Simulation summary

Cu2GaInO4 (P-3m1), under +2.25% shear between [1-100] and [0001]; DFT (PBEsol) (remark: without LO-TO splitting); highest optical phonon frequency at Γ 724 1/cm
Al2BaO6Zr (I-42m); rigid-ion Morse (force field) (remark: without LO-TO splitting); highest optical phonon frequency at Γ 828 1/cm
AsKO2 (R-3m); MACE-MPA-0 (machine-learned potential) (remark: without LO-TO splitting); highest optical phonon frequency at Γ 367 1/cm
NaGaSe2 (I4/mcm); DFT (r2SCAN) (remark: without LO-TO splitting); highest optical phonon frequency at Γ 290 1/cm
CdHg2SeTe2 (P3m1); PET-OMAD-S+D3(BJ) (machine-learned potential) (remark: without LO-TO splitting); highest optical phonon frequency at Γ 168 1/cm
cuprite Cu2O, under +6.75% shear between [001] and [110]; DFT (PBE) (remark: without LO-TO splitting); highest optical phonon frequency at Γ 614 1/cm; vs measured: unstrained Cu2O (Pn-3m): highest zone-centre phonon 79 meV (Γ4- (Γ15-) mode)
AsBGaP (R3m); r²SCAN+rVV10 (remark: without LO-TO splitting); highest optical phonon frequency at Γ 718 1/cm
ilmenite-type LiNbO3 (R-3); PET-OMAD-S (machine-learned potential) (remark: without LO-TO splitting); highest optical phonon frequency at Γ 756 1/cm; vs measured: highest zone-centre phonon 738 cm⁻¹ (powder, Raman scattering)